Calculated properties

Formula  Symmetry  Case  Method  Remark  Result  experiment
Co5NiB2  Pmn21  C substituting for B (site 2 of 2), 1 in 8  DFT (PBEsol)  -  substitution energy E_sub 1.18 eV  -
orthorhombic BaPt2Cu2Au  Cccm  -  PET-OMAD-S (machine-learned potential)  -  ΔEf -0.29 eV/atom  -
orthorhombic Ag2ClBr  Fmm2  -  MACE-MPA-0 (machine-learned potential)  -  ΔEf -0.51 eV/atom  -
hexagonal Mg6La2Ge3 (10-10)  P-62m  21.3 Å thick film  HSE06 hybrid DFT  doubtful: it includes the strain energy of another functional's geometry  surface energy γ 1.00 J m⁻²  -
rhombohedral Ba4TaRu3O12  R-3m  neutral O monovacancy (next to 2 Ru), 40-atom host supercell  HSEsol  -  total magnetic moment per cell 6 μ_B; max. atomic spin moment ms 1.381 μ_B  -
tetragonal HfFe4Ge6 (001)  I-42m  13.0 Å thick film  PET-OMat-S (machine-learned potential)  -  surface energy γ 1.58 J m⁻²  -
SrIn4Ga3  P4/mmm  Tl substituting for Ga (5-fold site), 1 in 12  HISS  -  DOS within ~0.4 eV of EF 0.278 states/eV per atom  -
Cd5HgS2Te4  P3m1  As substituting for Te (site 4 of 4), 1 in 12  HSE06 hybrid DFT  -  computed largest energy gap near the Fermi level 0.701 eV; computed energy of the lowest unoccupied state relative to the highest occupied state 0.000 eV  -
cubic Mg2RhAu (110)  Fm-3m  8.9 Å thick film  r2SCAN+SOC  -  DOS within ~0.2 eV of EF 0.428 states/eV per atom  -
Pt3Te2  R32  (10-10) surface, 7.8 Å film  DFT-LDA  -  DOS within ~0.2 eV of EF 0.438 states/eV per atom  -
RhNi4Al5  P4/mmm  (110) surface, 8.2 Å film  r2SCAN meta-GGA  -  surface energy γ 1.80 J m⁻²  -
monoclinic Ga3Al5N8  Pm  Sn substitutional on Al (site 3 of 4), substituted fraction x = 1/10  r2SCAN meta-GGA  -  a 5.135 angstrom; b lattice parameter 6.334 angstrom; unit cell dimension c 5.489 angstrom; mean distance between the dopant and its 4 nearest neighbours 2.140 angstrom; atomic volume change ΔΩ/Ω0 3.501 %  -
orthorhombic dicopper tin trisulfide (Cu2SnS3)  Imm2  (010) surface, 5.7 Å thick film  r2SCAN+SOC  -  computed smallest direct gap 0.708 eV  -
ScRh3  Pm-3m  -  r2SCAN+rVV10  -  ΔEf -0.65 eV/atom  formation enthalpy = -206.8 kJ/mol, or -0.5358 eV/atom (powder, direct synthesis calorimetry)
orthorhombic ScPtGaAl  Cmc21  -  r2SCAN meta-GGA  -  mean atomic volume 17.0 Å3/atom  -
tetragonal Ag5Al3  P-4m2  Ga substitutional on Al (next to 8 Ag and 4 Al), substituted fraction x = 1/12  WC  -  DOS within ~0.4 eV of EF 0.281 states/eV per atom  -